HSE06 predicts that antiperovskite Sr3SbN has a theoretical VBM–CBM gap of 0.96 eV. As measured, Sr3SbN (Pm-3m) has an optical gap of 1.15 eV (at an unstated temperature, by diffuse reflectance, on a powder). a calculation of effective masses (r2SCAN on HSE06's structure, without spin-orbit coupling) gives InAlSiO4 (P63) an average hole effective mass (r2SCAN) of 3.81 m_0, an electron density-of-states effective mass of 1.41 m_0, a m*e along the lightest axis of 0.66 m_0, a heaviest principal electron mass of 0.73 m_0, an energy separation to the next conduction band at the CBM of 1.52 eV and a m*_DOS,h of 9.22 m_0. r2SCAN predicts that TbTa2SbO8 (C2) has a calculated density of 8.45 g cm⁻³. HSE06 predicts that BiNbO4 (I4_1/a) has a magnetic moment of 0.00 Bohr magnetons per atom. r2SCAN gives Mg2PtAl (P6_3/mmc) a magnetic moment of 0.00 Bohr magnetons per atom. r2SCAN, static, by perturbation theory gives VO2F (Pna21) a static Kurtz–Perry coefficient dKP of 15.10 pm/V and a static second-harmonic d coefficient for like polarizations in the most favorable direction of 21.49 pm/V. r2SCAN gives Cs2UO2Cl4 (C2/m) a theoretical Eg^dir of 2.59 eV. r2SCAN predicts that Y3In5 (Cmcm) has an atomic volume of 25.8 A^3/atom. r2SCAN predicts that PdGeSe (P2_13) has a calculated density of 7.62 g cm⁻³, a ΔE vs. competing phases of 32 meV per atom and a cohesive energy Ec of 3.91 eV/atom. r2SCAN predicts that MgPd2Ga (Fm-3m) has a solar absorptance of a flat surface of 25 %, a LSPR quality factor −ε′/ε″ (λ = 633 nm) of 2.00, a reflectance R at λ = 633 nm of 75 %, a daylight transmittance at a film thickness of 10 nm of 60 %, a reflectance difference between polarizations at 633 nm of 0 points and a second-highest principal plasma energy divided by the highest of 1. r2SCAN predicts that NaCaSbO4 (Pmc2_1) has a static dielectric constant of 10.0. r2SCAN gives PbOs2O4N2 (C2/m) a calculated density of 9.13 g cm⁻³, a cohesive energy Ec of 5.01 eV/atom and a N(EF) of 0.19 per eV per atom.